First-principles data

| Compound | Space group | Case | Theory | Result | measured |
|---|---|---|---|---|---|
| Ag₉Te₄ | I4₁22, #98 | - | hybrid DFT (HSE06) | calculated band gap 0.0 eV | - |
| KCa2La2BiFe2TiO12 | P-1 | - | DFT (r2SCAN) | bulk modulus 92 GPa | - |
| KHgSnNb3S6 | P63 | - | hybrid DFT (HSE06) | calculated band gap 0.0 eV | - |
| Sc₂FeRu₂Al | Cmcm, #63 | (021) facet | DFT (r2SCAN) | surface energy 2.0 J/m2 | - |
| rhombohedral perovskite HgTiO₃ | R3̄c, #167 | - | hybrid DFT (HSE06) | net magnetic moment 0.0 μB/atom | - |
| Nb₆I₁₃F | Cmc2₁, #36 | - | r2SCAN+rVV10 | shear modulus 11 GPa; Young's modulus 27 GPa | - |
| ilmenite NaBiO3 | R-3 | - | DFT (r2SCAN) | volume 14 Å³/atom | volume = 14.31 Å³/atom (diffraction) |
| Ba₄Zr₃TiO₁₂ | P4/mmm, #123 | - | DFT (r2SCAN) | density 6.14 g/cm³; energy above competing phases 12 meV/atom; cohesive energy 6.74 eV/atom | - |
| BaCuSF | P4/nmm, #129 | - | hybrid DFT (HSE06) | calculated band gap 2.8 eV | band gap = 3.2 eV (optical measurement) |
| Cu₂₄Al₇Sn | Imm2, #44 | (001) facet | DFT (r2SCAN) | surface energy 1.4 J/m2 | - |
| CuSbTe | Cm, #8 | - | DFT (r2SCAN) | net magnetic moment 0.0 μB/atom | - |
| ScWMo₂ | P4/nmm, #129 | - | PBEsol, with faces that a learned potential relaxed and DFT didn't | formation energy of a 5 nm particle, from slabs that a learned potential relaxed and DFT didn't 0.306 eV per atom | - |
| Cd2(C4H3O2N2)2(C2O4)·2H2O | P21/c | - | r2SCAN+rVV10 | formation energy -0.7 eV/atom | - |
| Ba₂Sr₄Cd₃Mo₃O₁₈ | P3̄, #147 | - | r2SCAN+rVV10 | calculated band gap 2.8 eV | - |
| HfW₄C₅ | P6₃/mmc, #194 | (101̄0) facet | DFT (r2SCAN) | work function 4.5 eV | - |
| CO2 | P42/mnm | - | hybrid DFT (HSE06) | calculated band gap 8.4 eV | - |